First-principles data

Formula & Symmetry & System & Theory & Remark & Result & lab value \\
\hline
L12 SnNi₃ & Pm3̄m & -1.5% biaxial strain in the (001) plane & HSE & - & computed band gap 0.00 eV & unstrained SnNi3 (P63/mmc): band gap = 0 eV (a metal, no gap) \\
NbTa₅CN₂ & P3m1 & - & TM & doubtful & density of states within about 0.2 eV of the Fermi level 0.376 states/eV per atom & - \\
ZnPtSr₂N & P4/mmm & - & GGA-PBEsol & - & elastic constant C33 261.4 GPa; elastic constant C44 28.86 GPa; Drude plasma energy (mean over directions) 5.154 eV; Drude plasma energy (in the basal plane) 4.122 eV; Drude plasma energy (along c) 6.762 eV; resistivity times mean free path, ρλ (mean over directions) 11.82 10⁻¹⁶ Ω m² & - \\
MgPb₄TeSe₄ & I4/m & - & LDA & - & hole mass (harmonic mean over directions) 0.276 m_e & - \\
MoSnTe₄ & Cm & - & LDA & without LO-TO splitting & highest zone-center phonon 225 cm-1 & - \\
SnY₂Se & R3̄m & - & PET-OMat-S (machine-learned potential) & without LO-TO splitting & highest zone-center phonon 175 cm-1 & - \\
RhCoTa₁₀ & I4/mmm & - & GGA-PBEsol & - & bulk modulus 220 GPa & - \\
HfZnCu₂S₄ & I4̄2m & - & HSE & - & formation energy -0.95 eV/atom & - \\
Cr₄VTi & F4̄3m & - & revTPSS & - & volume 12.5 Å³/atom & - \\
NiIr₂ScB & P4/mmm & - & LDA & - & volume 12.9 Å³/atom & - \\
ordered Ga₀.₂Al₀.₈P & I4̄m2 & - & r²SCAN & doubtful & electron effective mass 0.33 m_e & - \\
PtSeS & P2/m & - & r²SCAN+rVV10 & - & computed band gap 0.58 eV & - \\
Al₄Pd₂SrBa & Amm2 & - & GGA-PBEsol & - & lowest optical phonon at the zone centre (negative if imaginary) 67.70 cm⁻¹; electron-phonon coupling constant λ 0.363; electrons' mean free path at 300 K 7.451 nm & - \\
SnCdPbS₃ & P3m1 & -0.75% biaxial strain in the (0001) plane & r²SCAN & - & volume 23.6 Å³/atom & - \\
CdZnSrF₆ & P312 & +1% biaxial strain in the (0001) plane & CHGNet 0.3.0 (machine-learned potential) & - & volume 16.2 Å³/atom & - \\
SrSbPO₆ & P312 & - & r²SCAN & - & volume 12.7 Å³/atom & - \\
CoTaO3 & R-3 & - & GGA-PBEsol & - & elastic constant C44 42.99 GPa; largest spin moment on one atom 1.891 μB; Poisson's ratio (Hill average) 0.389; longitudinal speed of sound in a polycrystal 4.896 km/s; transverse speed of sound in a polycrystal 2.091 km/s; elastic Debye temperature 319.0 K & - \\
Lu₃LaS₄TeSe & P1 & - & HSE & - & volume 29.1 Å³/atom & - \\
AlRuY & P6̄2m & - & PET-OMAD-S (machine-learned potential) & - & bulk modulus 113 GPa & - \\
dolomite (MgCaC₂O₆) & - & - & HSE & - & lowest optical phonon at the zone centre (negative if imaginary) 159.1 cm⁻¹ & - \\
InAgGeTe₄ & I4̄ & - & MS-B86bl & - & formation energy -0.17 eV/atom & - \\
LiBGeO₄ & I4̄ & - & GW (G0W0 from HSE06) & - & computed band gap 8.47 eV & - \\
Ga₂Au₂ScCa & P3̄m1 & at 8 GPa & HSE & - & density of states within about 0.2 eV of the Fermi level 0.321 states/eV per atom & - \\
PbSnSr₄O₈ & C2/m & on the lattice of Sr4TiSnO8 & RS-DDH & - & computed smallest direct gap 4.910 eV & - \\